{"formula": "TiNi5", "sg": "Cmmm", "case": "-0.75% biaxial strain in the (001) plane", "xc": "LDA", "N(E) within ~0.2 eV of E_F [states/eV per atom]": 1.001}
{"formula": "FeZn6", "sg": "#225", "case": "+1% biaxial strain in the (111) plane", "xc": "r²SCAN", "mean atomic volume [Å³ per atom]": 14.7}
{"formula": "BaMg2Hg3O6", "sg": "#12", "xc": "r²SCAN", "remark": "doubtful", "electron effective mass [mₑ]": 0.45}
{"formula": "HfZr2Ru4Ge2Si2", "sg": "#71", "xc": "HSEsol", "mean atomic volume [Å³ per atom]": 15.5}
{"formula": "Rh7Sn3", "sg": "C2/m", "xc": "r²SCAN", "mean atomic volume [Å³ per atom]": 15.5}
{"formula": "MnPtAg2", "sg": "#123", "case": "at 2.5 GPa", "xc": "HSE06", "total magnetic moment per atom [μ_B/atom]": 1.21}
{"formula": "Ca2MnRh3", "sg": "#166", "xc": "PBEsol", "total magnetic moment per atom [μ_B/atom]": 0.00}
{"formula": "Cs2AgBiBr6 double perovskite", "case": "-1.2% biaxial strain in the (001) plane", "xc": "SCAN", "electron effective mass [mₑ]": 0.29}
{"formula": "Nb5Se4", "sg": "I4/m", "case": "+1% biaxial strain in the (110) plane", "xc": "r²SCAN", "N(E) within ~0.2 eV of E_F [states/eV per atom]": 0.521, "strain energy [meV per atom]": 2.536, "mean in-plane stress (negative in compression) [GPa]": 2.052}
{"formula": "SnCd4S3Se2", "sg": "R3m", "xc": "r²SCAN", "hole effective mass m_h* harmonically averaged over directions [mₑ]": 0.444}
{"formula": "LiNbRhTl", "sg": "#216", "xc": "LDA", "electron effective mass [mₑ]": 0.34}
{"formula": "In2AlSe4", "sg": "#113", "xc": "r²SCAN", "formation energy from the elements [eV atom⁻¹]": -0.67}
{"formula": "VIrSe4", "sg": "C2/m", "xc": "N12", "total magnetic moment per atom [μ_B/atom]": 0.14}
{"formula": "BaRuAs", "sg": "#129", "xc": "optB88-vdW+U", "theoretical E_g [eV]": 0.00}
{"formula": "Sr2FeCuP2", "sg": "#187", "xc": "PBEsol", "remark": "not the ground state", "elastic tensor component C13 [GPa]": 43.49, "elastic tensor component C33 [GPa]": 108.1, "elastic tensor component C44 [GPa]": 36.86, "maximum atom-resolved spin moment [μB]": 1.911, "Poisson's ratio (Hill)": 0.263, "longitudinal wave velocity of the polycrystalline aggregate [km/s]": 5.005}
{"formula": "wurtzite-derived BeSiN2", "case": "-0.75% biaxial strain in the (001) plane", "xc": "r²SCAN", "mean atomic volume [Å³ per atom]": 8.2, "measured": "unstrained BeSiN2 (Pna21): volume 8.36 Å³/atom (diffraction)"}
{"formula": "C4H16Cl4FeN2", "sg": "P21/c", "xc": "HSE06+D3(BJ)", "total magnetic moment per atom [μ_B/atom]": 0.15}
{"formula": "thortveitite-type Mn2V2O7", "case": "-2.4% biaxial strain in the (001) plane, other dimensions held", "xc": "r²SCAN+SOC", "maximum atom-resolved spin moment [μB]": 4.428, "largest orbital moment magnitude on any atom [μB]": 0.003, "measured": "unstrained Mn2V2O7 (alpha, triclinic, P-1): ordered moment 5.19 μB (single crystal, for Mn, 4 K, single-crystal neutron diffraction refinement)"}
{"formula": "TiCr2VC2", "sg": "P63/mmc", "xc": "OFR2", "remark": "doubtful: it includes the strain energy of another functional's geometry", "formation energy from the elements [eV atom⁻¹]": -0.28}
{"formula": "Zr3TiO8", "sg": "Pmm2", "xc": "PBEsol", "remark": "doubtful", "electron effective mass [mₑ]": 2.57}
{"formula": "ordered Au2Te0.5Se2.5", "sg": "#87", "xc": "HSE06", "remark": "doubtful: it includes the strain energy of another functional's geometry", "formation energy from the elements [eV atom⁻¹]": 0.13}
{"formula": "inverse perovskite LiSrH3", "sg": "Pm-3m", "xc": "PBEsol", "remark": "without LO-TO splitting", "highest optical phonon frequency at Γ [1/cm]": 1089}
{"formula": "Si13C", "sg": "Imm2", "xc": "HSE06", "theoretical minimum direct energy gap [eV]": 0.474}
{"formula": "NbV4Rh", "sg": "#216", "case": "-1.5% uniaxial strain along [001]", "xc": "r²SCAN", "N(E) within ~0.2 eV of E_F [states/eV per atom]": 1.213, "strain energy [meV per atom]": 1.745, "stress along the uniaxial loading direction (positive for tension) [GPa]": -2.629}
{"formula": "C20H16Br2", "sg": "#2", "xc": "vdW-DF2", "theoretical E_g [eV]": 3.18}
{"formula": "Au7Mn2", "sg": "P-31m", "xc": "PBEsol", "remark": "not the ground state", "mean atomic volume [Å³ per atom]": 16.5}
{"formula": "Cd3STe2", "sg": "#44", "case": "-2% biaxial strain in the (001) plane", "xc": "SOGGA", "mean atomic volume [Å³ per atom]": 30.0}
{"formula": "C2HCl5", "sg": "Pnma", "case": "at 0.5 GPa", "xc": "rVV10", "mean atomic volume [Å³ per atom]": 19.9}
{"formula": "V3AlN", "sg": "Cmcm", "xc": "HSE06", "formation energy from the elements [eV atom⁻¹]": -0.72}
{"formula": "Fe2NiAl3", "sg": "#123", "xc": "LDA", "mean atomic volume [Å³ per atom]": 11.2}
{"formula": "MgCd6S7", "sg": "R3m", "xc": "r²SCAN", "formation energy from the elements [eV atom⁻¹]": -0.92}
{"formula": "Ti2Si2WC5", "sg": "#156", "xc": "WC", "N(E) within ~0.2 eV of E_F [states/eV per atom]": 0.382}